compound, space group, case, functional, remark, ionization potential (IP) [eV], expt.
(112̄0) rhombohedral strontium titanate surface, R3̄, 5.4 Å thick, HISS, -, 7.31, "SrTiO3 (cubic perovskite, Pm-3m): ionisation energy 7.5 eV ((001) face, photoelectron spectroscopy)"
(110) orthorhombic KNaPdSe₂ surface, Cmc2₁, 14.3 Å thick, DFT-PBEsol, -, 3.74, -
(112̄0) hexagonal YbHgSn surface, P6₃mc, 7.2 Å thick, HSEsol, -, 4.25, -
BiSeBr, -, "neutral Se vacancy in a sheet, 36-atom cell", mBEEF, doubtful, 6.21, -
(010) monoclinic CdGePAs surface, Cc, 4.1 Å thick, DFT (LDA), -, 5.63, -
(101̄0) hexagonal Fr₃OI surface, P6₃/mmc, 7.0 Å thick, DFT (r2SCAN), -, 3.24, -
(010) orthorhombic ordered Mg₀.₅Cd₀.₅S surface, Pna2₁, 4.1 Å thick, hybrid DFT (HSE06), -, 7.05, -
Hf2Ti2SnS10, -, sheet, DFT (r2SCAN), -, 6.65, -